Simulation summary

compound & symmetry & system & lab value & theory & remark & result \\
\hline
ScPt5Pd2 & I4/mmm & neutral Pt on the Pd site, 32-atom cell, μi = μi(pure element) & - & SOGGA & doubtful: it includes the strain energy of another functional's geometry & E_f 0.00 eV \\
KAuSe & Cmcm & - & volume 29.27 Å³/atom (diffraction) & r2SCAN & - & average volume per atom 30.0 Å^3/atom \\
K2B2ZrO6 & R-3m & substitutional Ca on the K site, 1 in every 8 substituted & - & r2SCAN+D3(BJ)-ATM & - & substitutional energy 0.60 eV \\
Ca3Pt2In3 & P-62m & (10-10) surface, 6.4 Å film & - & HSE06 & - & computed energy band gap 0.00 eV \\